| Formula | Space group | lab value | Functional | Remark | B/G ratio | Longitudinal sound velocity vL [km s⁻¹] | Transverse wave speed cT [km s⁻¹] | Mean sound speed [km s⁻¹] | Debye temperature (ΘD) [K] | Minimum lattice thermal conductivity κ_min [W/m-K] |
|---|---|---|---|---|---|---|---|---|---|---|
| Y4SbTeSe2 | P2/m | - | r²SCAN+rVV10 | metallic, and in good metals electrons carry most of the heat | 1.81 | 4.66 | 2.63 | 2.92 | 292 | 0.62 |
| AgHgSI | P212121 | - | r²SCAN+rVV10 | - | 3.89 | 2.34 | 1.02 | 1.15 | 112 | 0.26 |
| CaMgAu2Zn | I-4m2 | - | DFT (r2SCAN) | metallic, and in good metals electrons carry most of the heat | 4.02 | 3.34 | 1.44 | 1.63 | 176 | 0.46 |
| SrC6 | P63/mmc | Debye temperature 414 K (calorimetric, T^3 term of normal-state low-temperature heat capacity) | DFT (r2SCAN) | metallic, and in good metals electrons carry most of the heat | 1.50 | 9.10 | 5.40 | 5.99 | 793 | 2.2 |
| MgSnSe2 | R-3m | - | DFT (r2SCAN) | - | 1.88 | 4.43 | 2.47 | 2.75 | 283 | 0.62 |
| La7Bi | Fm-3m | - | DFT (r2SCAN) | metallic, and in good metals electrons carry most of the heat | 1.62 | 2.85 | 1.66 | 1.84 | 169 | 0.33 |
| Nb3W2Mo3 | Immm | - | DFT (r2SCAN) | metallic, and in good metals electrons carry most of the heat | 2.29 | 5.75 | 3.02 | 3.38 | 396 | 1.0 |
| NiAuIn2 | P-3m1 | - | DFT (r2SCAN) | metallic, and in good metals electrons carry most of the heat | 3.55 | 3.63 | 1.64 | 1.85 | 205 | 0.53 |